According to a learned potential, on a structure that the potential relaxed and DFT didn't, BaMnGe (space group Imm2, orthorhombic) has a volume after relaxation with a machine-learning interatomic potential instead of DFT of 29.85 Å^3/atom, an E_f (MLIP energy and geometry, not DFT-relaxed) of -0.318 eV/atom and a ML-potential decomposition energy (negative if stable, structure relaxed by the potential and not by DFT) of 136 meV atom⁻¹. When BaMnGe (P4/nmm) is measured, the volume is 26.73 Å³/atom (diffraction).
At the a learned potential, on a structure that the potential relaxed and DFT didn't level, La₂Si₃N₆ (space group R32, rhombohedral) shows a volume after relaxation with a machine-learning interatomic potential instead of DFT of 13.15 Å^3/atom, an E_f (MLIP energy and geometry, not DFT-relaxed) of -1.117 eV/atom and a ML-potential decomposition energy (negative if stable, structure relaxed by the potential and not by DFT) of 363 meV atom⁻¹.
At the a learned potential, on a structure that the potential relaxed and DFT didn't level, TlAgF₆ (space group P-1, triclinic) shows a volume after relaxation with a machine-learning interatomic potential instead of DFT of 13.35 Å^3/atom, an E_f (MLIP energy and geometry, not DFT-relaxed) of -1.346 eV/atom and a ML-potential decomposition energy (negative if stable, structure relaxed by the potential and not by DFT) of 39 meV atom⁻¹.
At the a learned potential, on a structure that the potential relaxed and DFT didn't level, PrMn2As3O12 (space group P2) shows a volume after relaxation with a machine-learning interatomic potential instead of DFT of 11.10 Å^3/atom, an E_f (MLIP energy and geometry, not DFT-relaxed) of -2.022 eV/atom and a ML-potential decomposition energy (negative if stable, structure relaxed by the potential and not by DFT) of 38 meV atom⁻¹.
According to a learned potential, on a structure that the potential relaxed and DFT didn't, Ti₂WO₇ (space group P2₁/m, monoclinic) has a volume after relaxation with a machine-learning interatomic potential instead of DFT of 11.70 Å^3/atom, an E_f (MLIP energy and geometry, not DFT-relaxed) of -2.807 eV/atom and a ML-potential decomposition energy (negative if stable, structure relaxed by the potential and not by DFT) of 38 meV atom⁻¹.
According to a learned potential, on a structure that the potential relaxed and DFT didn't, LuSbO4 (space group C2/c) has a volume after relaxation with a machine-learning interatomic potential instead of DFT of 11.67 Å^3/atom, an E_f (MLIP energy and geometry, not DFT-relaxed) of -2.636 eV/atom and a ML-potential decomposition energy (negative if stable, structure relaxed by the potential and not by DFT) of 99 meV atom⁻¹.
At the a learned potential, on a structure that the potential relaxed and DFT didn't level, K₃GaH₆ (space group Fm-3m, cubic) shows a volume after relaxation with a machine-learning interatomic potential instead of DFT of 14.94 Å^3/atom, an E_f (MLIP energy and geometry, not DFT-relaxed) of -0.130 eV/atom and a ML-potential decomposition energy (negative if stable, structure relaxed by the potential and not by DFT) of 108 meV atom⁻¹.
At the a learned potential, on a structure that the potential relaxed and DFT didn't level, Ca₃Ti₄F₂₂ (space group P1, triclinic) shows a volume after relaxation with a machine-learning interatomic potential instead of DFT of 16.09 Å^3/atom, an E_f (MLIP energy and geometry, not DFT-relaxed) of -3.697 eV/atom and a ML-potential decomposition energy (negative if stable, structure relaxed by the potential and not by DFT) of 58 meV atom⁻¹.
According to a learned potential, on a structure that the potential relaxed and DFT didn't, CuGaF6 (space group P321) has a volume after relaxation with a machine-learning interatomic potential instead of DFT of 10.93 Å^3/atom, an E_f (MLIP energy and geometry, not DFT-relaxed) of -2.109 eV/atom and a ML-potential decomposition energy (negative if stable, structure relaxed by the potential and not by DFT) of 46 meV atom⁻¹.
According to a learned potential, on a structure that the potential relaxed and DFT didn't, CaY2V2O8 (space group P-421m) has a volume after relaxation with a machine-learning interatomic potential instead of DFT of 12.70 Å^3/atom, an E_f (MLIP energy and geometry, not DFT-relaxed) of -3.224 eV/atom and a ML-potential decomposition energy (negative if stable, structure relaxed by the potential and not by DFT) of 81 meV atom⁻¹.
At the a learned potential, on a structure that the potential relaxed and DFT didn't level, Sr₂SiSe₄ (space group Pnma, orthorhombic) shows a volume after relaxation with a machine-learning interatomic potential instead of DFT of 31.05 Å^3/atom, an E_f (MLIP energy and geometry, not DFT-relaxed) of -1.595 eV/atom and a ML-potential decomposition energy (negative if stable, structure relaxed by the potential and not by DFT) of 32 meV atom⁻¹.
At the a learned potential, on a structure that the potential relaxed and DFT didn't level, CsGaSn (space group P4/nmm, tetragonal) shows a volume after relaxation with a machine-learning interatomic potential instead of DFT of 33.58 Å^3/atom, an E_f (MLIP energy and geometry, not DFT-relaxed) of -0.241 eV/atom and a ML-potential decomposition energy (negative if stable, structure relaxed by the potential and not by DFT) of 35 meV atom⁻¹.